hcp Mg (P63/mmc, No. 194) by revPBE => bulk modulus K 36 GPa; vs observed: bulk modulus 35.6 GPa (polycrystal)
PtRh3CuAl3 (P4mm) by PET-OMat-S (machine-learned potential) => bulk modulus K 188 GPa
CoAg3Cu2Sn6 (P-3m1) by MACE-MPA-0 (machine-learned potential) => bulk modulus K 63 GPa
cubic TaCo2 (Fd-3m, No. 227) by PET-OMat-S (machine-learned potential) => bulk modulus K 213 GPa
rhombohedral LiAuTa2O6 (R3, No. 146) by SevenNet-l3i5 (machine-learned potential) => bulk modulus K 118 GPa
rhombohedral Hf6TaC4N3 (R3m, No. 160) by PET-OMat-S (machine-learned potential) => bulk modulus K 250 GPa
Sr2ZrSnO6 (C2/m) by rigid-ion Morse (force field) => bulk modulus K 156 GPa
tetragonal ordered Nb0.5Ta0.5C (P4/mmm, No. 123) by GGA-PBE => bulk modulus K 313 GPa
rhombohedral Sn5Ge4Pb (R3m, No. 160) by SevenNet-l3i5 (machine-learned potential) => bulk modulus K 43 GPa
Pt (Fm-3m) by EAM (force field) => bulk modulus K 281 GPa; vs observed: bulk modulus 278.3 GPa (298 K, isothermal)
trigonal Sn3S2Se (P-3m1, No. 164) by DFT-LDA => bulk modulus K 63 GPa
GaN by PET-MAD-S 1.6 (machine-learned potential) => bulk modulus K 189 GPa; vs observed: bulk modulus 180 GPa
trigonal In2AlP3 (P3m1, No. 156), on the lattice of In2AlAs3 by GGA-PBEsol => bulk modulus K 43 GPa
monoclinic MoPAs (Cm, No. 8) by SevenNet-0 (machine-learned potential) => bulk modulus K 141 GPa
tetragonal K4HI3 (P4/mmm, No. 123), on the lattice of K4HBr3 by SevenNet-0 (machine-learned potential) => bulk modulus K 25 GPa
rhombohedral AgNiAsBr (R3m, No. 160) by PET-OMat-S (machine-learned potential) => bulk modulus K 55 GPa
trigonal ScCu2AlO4 (P-3m1, No. 164) by GGA-PBE => bulk modulus K 147 GPa
hexagonal SiPb (P63/mmc, No. 194) by GGA-PBE => bulk modulus K 50 GPa
cubic BaZrO3 (Pm-3m, No. 221), started as Pm-3m by MACE-MPA-0 (machine-learned potential) => bulk modulus K 150 GPa
cubic CoCu2 (Fm-3m, No. 225) by GGA-PBE => bulk modulus K 105 GPa
orthorhombic Sr2BiNbO6 (Amm2, No. 38) by SevenNet-0 (machine-learned potential) => bulk modulus K 39 GPa
Ni (Fm-3m) by revPBE => bulk modulus K 186 GPa; vs observed: bulk modulus 183 GPa (fcc, polycrystal)
Hf2TaNbC4 (Imma), Imma order with 62% unlike pairs by PET-MAD-S 1.6 (machine-learned potential) => bulk modulus K 248 GPa
cubic FeRu (Pm-3m, No. 221) by PW91 => bulk modulus K 224 GPa
hexagonal Ti2NI (P-6m2, No. 187) by PET-OMAD-S (machine-learned potential) => bulk modulus K 128 GPa
rhombohedral Li4AsCl (R-3m, No. 166) by PET-OMat-S (machine-learned potential) => bulk modulus K 19 GPa
orthorhombic CrTaO4 (Cmcm, No. 63) by SevenNet-0 (machine-learned potential) => bulk modulus K 89 GPa; vs observed: CrTaO4 (alloy, P42/mnm): bulk modulus 181 GPa
AuZnAl (F-43m) by GGA-PBEsol => bulk modulus K 107 GPa
orthorhombic BiNbO4 (Cmmm, No. 65) by MACE-MPA-0 (machine-learned potential) => bulk modulus K 158 GPa
B2 LuAg by MACE-MPA-0 (machine-learned potential) => bulk modulus K 76 GPa
trigonal Mg4Sb2O9 (P-3c1, No. 165) by PET-MAD-S 1.6 (machine-learned potential) => bulk modulus K 153 GPa
orthorhombic ordered Si0.5Sn0.5 (Pmma, No. 51) by GGA-PBEsol => bulk modulus K 60 GPa